Cs2CoO3 in No. 63 by PET-OMat, harmonic (on a structure that the potential relaxed and DFT didn't) => lowest zone-center optical phonon frequency (MLIP, imaginary shown as negative) 39 cm⁻¹, ML-potential frequency of the top Gamma-point phonon excluding the LO shift 708 cm⁻¹, lowest phonon frequency at cell-doubling wavevectors from a machine-learning potential (negative if imaginary) -30 cm⁻¹, imaginary soft-mode frequency from an ML potential (most negative value, 0 if none) -30 cm⁻¹, upper limit of the phonon spectrum predicted by an ML potential 708 cm⁻¹
Li4Fe2Zr2O9 in Cmmm by a learned potential, harmonic, on a structure that the potential relaxed and DFT didn't => lowest zone-center optical phonon frequency (MLIP, imaginary shown as negative) 86 cm⁻¹, ML-potential frequency of the top Gamma-point phonon excluding the LO shift 862 cm⁻¹, lowest phonon frequency at cell-doubling wavevectors from a machine-learning potential (negative if imaginary) 26 cm⁻¹, imaginary soft-mode frequency from an ML potential (most negative value, 0 if none) 0 cm⁻¹, upper limit of the phonon spectrum predicted by an ML potential 885 cm⁻¹, average vibrational frequency calculated with a machine-learned force field 373 cm⁻¹
GdPdAs in No. 160 by PET-OMat, harmonic, on a structure that the potential relaxed and DFT didn't => lowest zone-center optical phonon frequency (MLIP, imaginary shown as negative) 30 cm⁻¹, ML-potential frequency of the top Gamma-point phonon excluding the LO shift 203 cm⁻¹, lowest phonon frequency at cell-doubling wavevectors from a machine-learning potential (negative if imaginary) 16 cm⁻¹, imaginary soft-mode frequency from an ML potential (most negative value, 0 if none) 0 cm⁻¹, upper limit of the phonon spectrum predicted by an ML potential 225 cm⁻¹, average vibrational frequency calculated with a machine-learned force field 116 cm⁻¹
Ca5Si2N6 in No. 12 by PET-MAD, harmonic (on a structure that the potential relaxed and DFT didn't) => lowest zone-center optical phonon frequency (MLIP, imaginary shown as negative) -87 cm⁻¹, ML-potential frequency of the top Gamma-point phonon excluding the LO shift 802 cm⁻¹, lowest phonon frequency at cell-doubling wavevectors from a machine-learning potential (negative if imaginary) -83 cm⁻¹, imaginary soft-mode frequency from an ML potential (most negative value, 0 if none) -87 cm⁻¹, upper limit of the phonon spectrum predicted by an ML potential 851 cm⁻¹
RbCrHfF7 in No. 8, element: Cr by PET-OMat, harmonic (on a structure that the potential relaxed and DFT didn't) => lowest zone-center optical phonon frequency (MLIP, imaginary shown as negative) 20 cm⁻¹, ML-potential frequency of the top Gamma-point phonon excluding the LO shift 628 cm⁻¹, lowest phonon frequency at cell-doubling wavevectors from a machine-learning potential (negative if imaginary) 16 cm⁻¹, imaginary soft-mode frequency from an ML potential (most negative value, 0 if none) 0 cm⁻¹, upper limit of the phonon spectrum predicted by an ML potential 629 cm⁻¹, average vibrational frequency calculated with a machine-learned force field 238 cm⁻¹
Rb2HgMnCl6 in Fm-3m by PET-OMat, harmonic (on a structure that the potential relaxed and DFT didn't) => lowest zone-center optical phonon frequency (MLIP, imaginary shown as negative) -43 cm⁻¹, ML-potential frequency of the top Gamma-point phonon excluding the LO shift 224 cm⁻¹, lowest phonon frequency at cell-doubling wavevectors from a machine-learning potential (negative if imaginary) -42 cm⁻¹, imaginary soft-mode frequency from an ML potential (most negative value, 0 if none) -43 cm⁻¹, upper limit of the phonon spectrum predicted by an ML potential 234 cm⁻¹, octahedral tilt mode frequency (machine-learned potential, negative if imaginary) -43 cm⁻¹
niobium disulfide in No. 164 by PET-OMat, harmonic (on a structure that the potential relaxed and DFT didn't) => lowest zone-center optical phonon frequency (MLIP, imaginary shown as negative) 187 cm⁻¹, ML-potential frequency of the top Gamma-point phonon excluding the LO shift 372 cm⁻¹, lowest phonon frequency at cell-doubling wavevectors from a machine-learning potential (negative if imaginary) 21 cm⁻¹, upper limit of the phonon spectrum predicted by an ML potential 382 cm⁻¹ [measured: NbS2 (3-layer polytype, R3m): highest zone-centre phonon 450 cm⁻¹ (Raman spectroscopy)]
Au2Sc3F15 in No. 2 by a learned potential, harmonic, on a structure that the potential relaxed and DFT didn't => lowest zone-center optical phonon frequency (MLIP, imaginary shown as negative) 32 cm⁻¹, ML-potential frequency of the top Gamma-point phonon excluding the LO shift 664 cm⁻¹, lowest phonon frequency at cell-doubling wavevectors from a machine-learning potential (negative if imaginary) 10 cm⁻¹, imaginary soft-mode frequency from an ML potential (most negative value, 0 if none) 0 cm⁻¹, upper limit of the phonon spectrum predicted by an ML potential 683 cm⁻¹, average vibrational frequency calculated with a machine-learned force field 288 cm⁻¹
CsRbV2F6 in Fm-3m, element: V by a learned potential, harmonic, on a structure that the potential relaxed and DFT didn't => lowest zone-center optical phonon frequency (MLIP, imaginary shown as negative) 94 cm⁻¹, ML-potential frequency of the top Gamma-point phonon excluding the LO shift 485 cm⁻¹, lowest phonon frequency at cell-doubling wavevectors from a machine-learning potential (negative if imaginary) 77 cm⁻¹, imaginary soft-mode frequency from an ML potential (most negative value, 0 if none) 0 cm⁻¹, upper limit of the phonon spectrum predicted by an ML potential 487 cm⁻¹, average vibrational frequency calculated with a machine-learned force field 229 cm⁻¹
potassium triselenide in No. 18 by a learned potential, harmonic, on a structure that the potential relaxed and DFT didn't => lowest zone-center optical phonon frequency (MLIP, imaginary shown as negative) 42 cm⁻¹, ML-potential frequency of the top Gamma-point phonon excluding the LO shift 262 cm⁻¹, lowest phonon frequency at cell-doubling wavevectors from a machine-learning potential (negative if imaginary) 29 cm⁻¹, imaginary soft-mode frequency from an ML potential (most negative value, 0 if none) 0 cm⁻¹, upper limit of the phonon spectrum predicted by an ML potential 270 cm⁻¹, average vibrational frequency calculated with a machine-learned force field 118 cm⁻¹
InAlSnCl6 in No. 33 by a learned potential, harmonic, on a structure that the potential relaxed and DFT didn't => lowest zone-center optical phonon frequency (MLIP, imaginary shown as negative) 17 cm⁻¹, ML-potential frequency of the top Gamma-point phonon excluding the LO shift 505 cm⁻¹, lowest phonon frequency at cell-doubling wavevectors from a machine-learning potential (negative if imaginary) 14 cm⁻¹, imaginary soft-mode frequency from an ML potential (most negative value, 0 if none) 0 cm⁻¹, upper limit of the phonon spectrum predicted by an ML potential 510 cm⁻¹, average vibrational frequency calculated with a machine-learned force field 157 cm⁻¹
Na2Co5I12 in P2/m by PET-OMat, harmonic (on a structure that the potential relaxed and DFT didn't) => lowest zone-center optical phonon frequency (MLIP, imaginary shown as negative) 10 cm⁻¹, ML-potential frequency of the top Gamma-point phonon excluding the LO shift 169 cm⁻¹, lowest phonon frequency at cell-doubling wavevectors from a machine-learning potential (negative if imaginary) 2 cm⁻¹, imaginary soft-mode frequency from an ML potential (most negative value, 0 if none) 0 cm⁻¹, upper limit of the phonon spectrum predicted by an ML potential 169 cm⁻¹, average vibrational frequency calculated with a machine-learned force field 84 cm⁻¹
sodium zinc fluoride in No. 204 by a learned potential, harmonic, on a structure that the potential relaxed and DFT didn't => lowest zone-center optical phonon frequency (MLIP, imaginary shown as negative) -58 cm⁻¹, ML-potential frequency of the top Gamma-point phonon excluding the LO shift 515 cm⁻¹, lowest phonon frequency at cell-doubling wavevectors from a machine-learning potential (negative if imaginary) -62 cm⁻¹, imaginary soft-mode frequency from an ML potential (most negative value, 0 if none) -62 cm⁻¹, upper limit of the phonon spectrum predicted by an ML potential 546 cm⁻¹
Ca3CdCr8O16 in P-4m2 by a learned potential, harmonic, on a structure that the potential relaxed and DFT didn't => lowest zone-center optical phonon frequency (MLIP, imaginary shown as negative) 91 cm⁻¹, ML-potential frequency of the top Gamma-point phonon excluding the LO shift 699 cm⁻¹, lowest phonon frequency at cell-doubling wavevectors from a machine-learning potential (negative if imaginary) 61 cm⁻¹, imaginary soft-mode frequency from an ML potential (most negative value, 0 if none) 0 cm⁻¹, upper limit of the phonon spectrum predicted by an ML potential 699 cm⁻¹, average vibrational frequency calculated with a machine-learned force field 390 cm⁻¹
CoCr2O7 in No. 63 by PET-OMat, harmonic (on a structure that the potential relaxed and DFT didn't) => lowest zone-center optical phonon frequency (MLIP, imaginary shown as negative) -14 cm⁻¹, ML-potential frequency of the top Gamma-point phonon excluding the LO shift 952 cm⁻¹, lowest phonon frequency at cell-doubling wavevectors from a machine-learning potential (negative if imaginary) 7 cm⁻¹, upper limit of the phonon spectrum predicted by an ML potential 994 cm⁻¹
CdGaAlS4 in No. 82 by a learned potential, harmonic, on a structure that the potential relaxed and DFT didn't => lowest zone-center optical phonon frequency (MLIP, imaginary shown as negative) 87 cm⁻¹, ML-potential frequency of the top Gamma-point phonon excluding the LO shift 460 cm⁻¹, lowest phonon frequency at cell-doubling wavevectors from a machine-learning potential (negative if imaginary) 47 cm⁻¹, imaginary soft-mode frequency from an ML potential (most negative value, 0 if none) 0 cm⁻¹, upper limit of the phonon spectrum predicted by an ML potential 498 cm⁻¹, average vibrational frequency calculated with a machine-learned force field 243 cm⁻¹
cryolite-type sodium hexafluorochromate(III), element: Cr by PET-OMat, harmonic (on a structure that the potential relaxed and DFT didn't) => lowest zone-center optical phonon frequency (MLIP, imaginary shown as negative) 61 cm⁻¹, ML-potential frequency of the top Gamma-point phonon excluding the LO shift 537 cm⁻¹, lowest phonon frequency at cell-doubling wavevectors from a machine-learning potential (negative if imaginary) 22 cm⁻¹, imaginary soft-mode frequency from an ML potential (most negative value, 0 if none) 0 cm⁻¹, upper limit of the phonon spectrum predicted by an ML potential 575 cm⁻¹, average vibrational frequency calculated with a machine-learned force field 247 cm⁻¹
RaCuScSe3 in No. 63 by PET-MAD, harmonic, on a structure that the potential relaxed and DFT didn't => lowest zone-center optical phonon frequency (MLIP, imaginary shown as negative) 41 cm⁻¹, ML-potential frequency of the top Gamma-point phonon excluding the LO shift 243 cm⁻¹, lowest phonon frequency at cell-doubling wavevectors from a machine-learning potential (negative if imaginary) 25 cm⁻¹, imaginary soft-mode frequency from an ML potential (most negative value, 0 if none) 0 cm⁻¹, upper limit of the phonon spectrum predicted by an ML potential 254 cm⁻¹, average vibrational frequency calculated with a machine-learned force field 120 cm⁻¹
SbS2ClF6 in No. 8 by PET-MAD, harmonic (on a structure that the potential relaxed and DFT didn't) => lowest zone-center optical phonon frequency (MLIP, imaginary shown as negative) -99 cm⁻¹, ML-potential frequency of the top Gamma-point phonon excluding the LO shift 782 cm⁻¹, lowest phonon frequency at cell-doubling wavevectors from a machine-learning potential (negative if imaginary) -101 cm⁻¹, imaginary soft-mode frequency from an ML potential (most negative value, 0 if none) -101 cm⁻¹, upper limit of the phonon spectrum predicted by an ML potential 789 cm⁻¹
Cs3KHgSe3 in No. 159 by PET-MAD, harmonic (on a structure that the potential relaxed and DFT didn't) => lowest zone-center optical phonon frequency (MLIP, imaginary shown as negative) -10 cm⁻¹, ML-potential frequency of the top Gamma-point phonon excluding the LO shift 175 cm⁻¹, lowest phonon frequency at cell-doubling wavevectors from a machine-learning potential (negative if imaginary) 9 cm⁻¹, imaginary soft-mode frequency from an ML potential (most negative value, 0 if none) -10 cm⁻¹, upper limit of the phonon spectrum predicted by an ML potential 188 cm⁻¹
Rb8Gd2O7 in No. 14 by a learned potential, harmonic, on a structure that the potential relaxed and DFT didn't => lowest zone-center optical phonon frequency (MLIP, imaginary shown as negative) 18 cm⁻¹, ML-potential frequency of the top Gamma-point phonon excluding the LO shift 620 cm⁻¹, lowest phonon frequency at cell-doubling wavevectors from a machine-learning potential (negative if imaginary) 11 cm⁻¹, imaginary soft-mode frequency from an ML potential (most negative value, 0 if none) 0 cm⁻¹, upper limit of the phonon spectrum predicted by an ML potential 620 cm⁻¹, average vibrational frequency calculated with a machine-learned force field 172 cm⁻¹
BOF in Amm2 by PET-MAD, harmonic (on a structure that the potential relaxed and DFT didn't) => lowest zone-center optical phonon frequency (MLIP, imaginary shown as negative) 165 cm⁻¹, ML-potential frequency of the top Gamma-point phonon excluding the LO shift 1309 cm⁻¹, lowest phonon frequency at cell-doubling wavevectors from a machine-learning potential (negative if imaginary) -61 cm⁻¹, imaginary soft-mode frequency from an ML potential (most negative value, 0 if none) -61 cm⁻¹, upper limit of the phonon spectrum predicted by an ML potential 1503 cm⁻¹
LuBi2O4Cl in No. 123 by PET-MAD, harmonic (on a structure that the potential relaxed and DFT didn't) => lowest zone-center optical phonon frequency (MLIP, imaginary shown as negative) 55 cm⁻¹, ML-potential frequency of the top Gamma-point phonon excluding the LO shift 555 cm⁻¹, lowest phonon frequency at cell-doubling wavevectors from a machine-learning potential (negative if imaginary) 20 cm⁻¹, imaginary soft-mode frequency from an ML potential (most negative value, 0 if none) 0 cm⁻¹, upper limit of the phonon spectrum predicted by an ML potential 586 cm⁻¹, average vibrational frequency calculated with a machine-learned force field 253 cm⁻¹
NaNi2TeO6 in No. 5, element: Ni by a learned potential, harmonic, on a structure that the potential relaxed and DFT didn't => lowest zone-center optical phonon frequency (MLIP, imaginary shown as negative) 118 cm⁻¹, ML-potential frequency of the top Gamma-point phonon excluding the LO shift 689 cm⁻¹, lowest phonon frequency at cell-doubling wavevectors from a machine-learning potential (negative if imaginary) 30 cm⁻¹, imaginary soft-mode frequency from an ML potential (most negative value, 0 if none) 0 cm⁻¹, upper limit of the phonon spectrum predicted by an ML potential 704 cm⁻¹, average vibrational frequency calculated with a machine-learned force field 385 cm⁻¹